[HISS+SOC] Ag₂ZnBr₄ (I4̄), on the lattice of Ag2ZnCl4: theoretical band-gap energy = 3.70 eV
[HSE12s] InGa₄Sb₅ (R3m), at 1.5 GPa: theoretical band-gap energy = 0.67 eV
[PBEsol+D3(BJ)] Rb2ZnCl4 (I4/mmm): volume per atom = 26.3 Å³ per atom; vs experiment: Rb2ZnCl4 (Pnma): volume 30.66 Å³/atom (diffraction)
[SOGGA11] CuAu-I-type MnNi (remark: without LO-TO splitting): ω_max(Γ) = 234 cm^-1